First-principles data

- MnCoFe2 (P4/mmm), -0.75% [001] uniaxial strain: MACE-MPA-0 (machine-learned potential) cell volume per atom 11.5 Å3/atom
- CoPd (R-3m), 3 GPa: MN15-L magnetization M 1.12 μB per atom; vs experimental value: CoPd (alloy, Fm-3m) at ambient pressure: saturation moment per atom 1.165 μB (magnetic induction)
- vacancy-ordered double perovskite Cs2TeBr6 (Fm-3m), +1.5% uniaxial strain along [001], other dimensions held: GLLB-SC calculated minimum direct band gap 3.737 eV
- PtCuO4 (I41md): DFT-r2SCAN near-Fermi-level density of states (DOS, window half-width ≈ 0.4 eV) 0.523 states/eV per atom, spin polarisation of the electronic states near the Fermi level -20.59 %, largest local spin magnetic moment μ_spin 0.499 Bohr magnetons
- C40 CrSi2, (0001) in-plane biaxial strain of -0.75%: WC cell volume per atom 11.6 Å3/atom; vs experimental value: unstrained CrSi2 (P6422): volume 12.02 Å³/atom (diffraction)
- NbAs (I4_1md), -2.25% [110] uniaxial strain: DFT-r2SCAN cell volume per atom 17.4 Å3/atom; vs experimental value: unstrained NbAs (I41md): volume 17.39 Å³/atom (diffraction)
- Ti3FeS6 (R-3): MACE-MPA-0 (machine-learned potential) cell volume per atom 16.6 Å3/atom
- PdAu4Ag3 (I4/mmm): r²SCAN+D3(BJ)+SOC near-Fermi-level density of states (DOS, window half-width ≈ 0.2 eV) 0.288 states/eV per atom
- Co2PtNi8 (C2/m): EAM (force field) incompressibility 189 GPa
- ZnSn3O4 (I4mm): DFT (LDA) (remark: doubtful: it includes the strain energy of another functional's geometry) formation enthalpy -1.49 eV/atom
- C7H3F2P (P2_1/m): PET-MAD-S 1.6+D3(BJ) (machine-learned potential) formation enthalpy -0.15 eV/atom
- SrAg2AlSe4 (I222): DFT-PBEsol formation enthalpy -0.80 eV/atom
- CaLu2O4 (Fd-3m): MS1 electron effective mass 0.40 m₀
- In3Ga4P3Sb4 (R3m), 8 GPa: DFT-r2SCAN unit-cell edge length a 4.095 Å, cell parameter along the c axis 71.43 Å, crystallographic density Dx 5.778 g cm⁻³, mean nearest-neighbour distance 2.471 Å, d_min(Ga–first shell) 2.298 Å, longest Ga bond length in the first coordination shell 2.570 Å
- HoNi3B2 (P6/mmm): HISS (remark: not the ground state; doubtful) near-Fermi-level density of states (DOS, window half-width ≈ 0.2 eV) 0.264 states/eV per atom
- CsB3S5 (P1): DFT-PBEsol formation enthalpy -0.67 eV/atom
- TiS (P-6m2), (11-20) in-plane biaxial strain of +0.8%: DFT-r2SCAN lattice strain Δd/d0 of the (11-20) planes -0.546 %
- CuGe2 (C2/m): HSEsol near-Fermi-level density of states (DOS, window half-width ≈ 0.2 eV) 0.301 states/eV per atom
- CaCo2Pb2 (I4/mmm): DFT-PBEsol near-Fermi-level density of states (DOS, window half-width ≈ 0.2 eV) 0.580 states/eV per atom, isotropic shear modulus μ (Hill approximation) 23.06 GPa, VRH-averaged elastic modulus E 62.74 GPa, elastic stiffness constant C11 94.75 GPa, elastic stiffness constant C12 58.84 GPa, elastic stiffness constant C13 64.01 GPa
- TiS3 (Cmcm): vdW-DF3-opt1 cell volume per atom 18.3 Å3/atom; vs experimental value: TiS3 (P21/m): volume 18.12 Å³/atom (293 K, diffraction)
- Ca6Cd2N (Fm-3m): DFT-PBEsol (remark: doubtful) near-Fermi-level density of states (DOS, window half-width ≈ 0.2 eV) 0.844 states/eV per atom
- ZrSe2O6 (P-3m1): DFT (LDA) calculated bandgap 3.91 eV
- InGa4N3Sb2 (Imm2): MACE-MPA-0 (machine-learned potential) cell volume per atom 19.8 Å3/atom
- Zr4SnS10 (C2/m): r²SCAN+D3(BJ) cell volume per atom 22.8 Å3/atom
- Zn2Pb2AsP2Sb (P1): DFT-r2SCAN formation enthalpy -0.06 eV/atom
- W2N3 (P6_3/mmc), +3.6% [0001] uniaxial strain: r²SCAN+D3(BJ)-ATM cell volume per atom 11.6 Å3/atom
- Ir2Pt5Ge3Si5 (R3m): DFT-PBEsol near-Fermi-level density of states (DOS, window half-width ≈ 0.4 eV) 0.469 states/eV per atom
- ZrHfO4 (R-3m): PBE0@PBE calculated bandgap 6.18 eV
- TiNi6Al (Pmm2): DFT-PBEsol cell volume per atom 11.1 Å3/atom
- Sr2HfMoO6 (Fm-3m): AM05 near-Fermi-level density of states (DOS, window half-width ≈ 0.2 eV) 0.425 states/eV per atom
- LaTaO4 (Pbca), (001) in-plane biaxial strain of +2.4%: DFT-r2SCAN electron effective mass 0.80 m₀
- CaZn2Ga (R-3m), on the lattice of CaCu2Ga: DFT-PBEsol elastic stiffness constant C13 45.53 GPa, elastic stiffness constant C33 67.47 GPa, elastic stiffness constant C44 28.45 GPa, νH 0.315, speed of sound (longitudinal, polycrystalline) 4.427 km s⁻¹, transverse sound velocity vt of the polycrystalline aggregate 2.299 km s⁻¹